Calculations on Ti₂GeC MAX phase (P6₃/mmc, No. 194) with r²SCAN yield an a-axis lattice constant of 3.086 Å and a length of lattice vector c of 12.895 Å. Experimentally, Ti2GeC (P63/mmc) has a = 3.07, c = 12.93 Å (MAX phase). With revTPSS, we obtain for chalcopyrite silver thioaluminate (I4̄2d, No. 122) a formation energy per atom of -0.70 eV atom⁻¹. With r2SCAN, corrected for spin-orbit coupling, we obtain for tritantalum pentanitride (Ta₃N₅) (Cmcm, No. 63) a formation energy per atom of -1.27 eV atom⁻¹. As measured, it has a formation enthalpy of -849.8 kJ/mol (powder, high-temperature oxide melt drop solution calorimetry). Calculations on chalcopyrite magnesium silicon diphosphide (I4̄2d, No. 122) with vdW-DF-cx yield an a-axis lattice constant of 5.750 Å and a length of lattice vector c of 10.104 Å. Experimentally, it has a = 5.721 Å (chalcopyrite, 298 K). With rVV10, we obtain for NaVSi₂O₆ (C2/c, No. 15) an a-axis lattice constant of 9.761 Å, a lattice parameter b of 8.757 Å, a length of lattice vector c of 5.331 Å and a β of 106.26 degrees. Experimentally, it has a = 9.634, b = 8.741, c = 5.296 Å (on the paper's own axes). Calculations on CoP3 (Im-3) with optB88-vdW yield an elastic modulus C33 of 311 GPa, an elastic modulus C44 of 111 GPa and an elastic modulus C66 of 111 GPa. With RPBE, we obtain for Ti3GeC2 (P63/mmc) a magnetization M of 0.00 μB per atom. With PET-MAD (a learned potential that was trained on r2SCAN), at its own relaxed structure and not DFT's, we obtain for HfAu₃ (Pmmn, No. 59) a V/N of 18.0 Å^3/atom. With PBE0, we obtain for praseodymium hexaboride (PrB₆) (Pm3̄m, No. 221) an a-axis lattice constant of 4.130 Å. Experiment gives it a = 4.13 Å (cubic, X-ray diffraction). Calculations on tetragonal barium tungsten oxide with PBE+D3 (remark: without LO-TO splitting) yield a highest-frequency Γ mode without LO–TO splitting of 911 cm⁻¹. Experiment gives it a highest zone-centre phonon of 924 cm⁻¹ (scheelite, tetragonal, powder, Raman). Calculations on Ba₈Sn₄S₁₅ (Pca2₁, No. 29) with GGA-PBE yield an a-axis lattice constant of 29.037 Å, a lattice parameter b of 8.688 Å and a length of lattice vector c of 25.628 Å. With HSE06+D3, we obtain for Ir3Ge7-type trimolybdenum heptaantimonide a formation energy per atom of -0.14 eV atom⁻¹. With LC-ωPBE, we obtain for rocksalt strontium monoselenide (Fm3̄m, No. 225) (on the r2SCAN+rVV10 structure) a calculated band gap of 7.71 eV. As measured, it has an optical gap of 3.73 eV (NaCl type, 300 K, absorption edge). With BEEF-vdW, we obtain for lanthanum oxysulphate (La₂O₂(SO₄)) (C2/c, No. 15) a V/N of 14.2 Å^3/atom. Calculations on lithium manganese(II) phosphate (LiMnPO₄) (Pnma, No. 62) with HSE yield a calculated band gap of 5.36 eV. Calculations on theta-triiron carbide with r2SCANh yield a V/N of 10.0 Å^3/atom. In the lab, it shows a volume of 9.67 Å³/atom (100 K, diffraction). Calculations on mcconnellite (copper(I) chromite) with HSE06+D3 yield a G_iso of 59.2 GPa, an E_iso of 160 GPa, a Poisson's ratio (polycrystalline average) of 0.352, an elastic modulus C11 of 258 GPa, an elastic modulus C12 of 83.6 GPa and an elastic modulus C13 of 134 GPa. Experiment gives it a C11 of 242 GPa (experimental value quoted from Aktas et al.). Calculations on La₃CuO₂S₃ (Pnma, No. 62) with LDA yield an a-axis lattice constant of 13.771 Å, a lattice parameter b of 3.861 Å and a length of lattice vector c of 12.267 Å. When La3CuO2S3 (Pnma) is measured, a = 14.032, b = 3.934, c = 12.521 Å (diffraction, on the paper's own axes). Calculations on BaLa₂ZnO₅ (I4/mcm, No. 140) with B3LYP yield a V/N of 15.9 Å^3/atom. When it is measured, the volume is 15.37 Å³/atom (diffraction). With SCAN, we obtain for manganese(II) metasilicate clinopyroxene a m_spin(Mn) of 4.18 μ_B. Calculations on ytterbium vanadate (YbVO₄) (I4₁/amd, No. 141) with BLYP (remark: without LO-TO splitting) yield a highest-frequency Γ mode without LO–TO splitting of 846 cm⁻¹. Experimentally, it has a highest zone-centre phonon of 898 cm⁻¹ (Raman). Calculations on pyrite cobalt disulphide with GGA-PBE yield an elastic modulus C33 of 216 GPa, an elastic modulus C44 of 73.0 GPa and an elastic modulus C66 of 73.0 GPa. Calculations on caesium tetrachloromercurate (Cs₂HgCl₄) (Pnma, No. 62) with rev-vdW-DF2 yield a calculated band gap of 2.77 eV. With GGA-PBE, we obtain for EuCdGeS₄ (Ama2, No. 40) a calculated direct gap E_g^dir of 0.25 eV. When EuCdGeS4 (Ama2) is measured, the band gap is 2.5 eV (orthorhombic).